[WC] W (space group Pm-3n) (remark: doubtful: the average over energy may be far from the value at the Fermi level itself, and can even change the other way): density of states within about 0.4 eV of the Fermi level = 0.438 states/eV per atom
[r2SCAN+rVV10] TaS2 (tantalum disulphide) (space group R-3m, No. 166): density of states within about 0.4 eV of the Fermi level = 0.436 states/eV per atom
[DFT-PBEsol] gold tin arsenide (AuSnAs) (space group P3m1, No. 156), lead-on-tin substitution (Pb_Sn), 1 in 9: density of states within about 0.4 eV of the Fermi level = 0.522 states/eV per atom
[DFT (r2SCAN)] Mg-In-Ga compound Mg7In2Ga2 (space group C2/m, No. 12): density of states within about 0.4 eV of the Fermi level = 0.334 states/eV per atom
[vdW-DF-cx] Rh-Al compound Rh4Al (space group I4/m, No. 87): density of states within about 0.4 eV of the Fermi level = 0.971 states/eV per atom
[DFT (LDA)] Ag-Cu-Al compound Ag3Cu2Al5 (space group Cm, No. 8), gallium-on-aluminum substitution (Ga_Al) (next to 1 Ag, 6 Al and 5 Cu), 1 in 15: density of states within about 0.4 eV of the Fermi level = 0.268 states/eV per atom
[DFT-PBEsol] Y2Ir3Si5 (space group C2/c), Pb substituting for Si (site 1 of 3), 1 in 20: density of states within about 0.4 eV of the Fermi level = 0.334 states/eV per atom
[r2SCAN+rVV10] hafnium zinc oxide (Hf3ZnO) (space group Cmcm, No. 63), nickel-on-zinc substitution (Ni_Zn), 1 in 6: density of states within about 0.4 eV of the Fermi level = 0.578 states/eV per atom
[OFR2] tetragonal yttrium dicarbide, boron-on-carbon substitution (B_C), 1 in 16: density of states within about 0.4 eV of the Fermi level = 0.258 states/eV per atom
[r2SCAN+SOC] W-Al compound WAl5 (space group P6322, No. 182), ruthenium-on-aluminum substitution (Ru_Al) (site 1 of 3), 1 in 40: density of states within about 0.4 eV of the Fermi level = 0.283 states/eV per atom
[DFT-PBEsol] Co3SiGe3 (space group Cm, No. 8): density of states within about 0.4 eV of the Fermi level = 0.806 states/eV per atom, highest zone-centre vibration of the computed cell = 377.0 cm⁻¹
[hybrid DFT (HSE06)] Sc-Zr-Fe compound ScZr2Fe (space group P4mm, No. 99), neutral zirconium antisite on the iron site (Zr_Fe), 32-atom cell: density of states within about 0.4 eV of the Fermi level = 0.720 states/eV per atom, spin polarisation near the Fermi level = -1.13 %, net spin moment of the cell = 6.361 μB, largest spin moment on one atom = 2.669 μB
[DFT (r2SCAN)] CoPd (space group P-6m2): density of states within about 0.4 eV of the Fermi level = 0.850 states/eV per atom, spin polarisation near the Fermi level = -64.70 %, largest spin moment on one atom = 2.224 μB [experiment: CoPd (alloy, Fm-3m): ordered moment 2 μB (for Co, neutron diffuse scattering)]
[DFT-PBEsol] Mg-Rh-In compound Mg3Rh3In (space group R-3m, No. 166), cobalt-on-rhodium substitution (Co_Rh), 8.33% Co: density of states within about 0.4 eV of the Fermi level = 0.408 states/eV per atom
[hybrid DFT (HSE06)] Nb-V-Sn compound Nb3V4Sn2 (space group P-3m1, No. 164) (remark: doubtful: a missing or small moment may come from starting with too little spin, or none): density of states within about 0.4 eV of the Fermi level = 0.736 states/eV per atom
[DFT-PBEsol] L21 HfNi2Al, gallium-on-hafnium substitution (Ga_Hf), 1 in 8: density of states within about 0.4 eV of the Fermi level = 0.613 states/eV per atom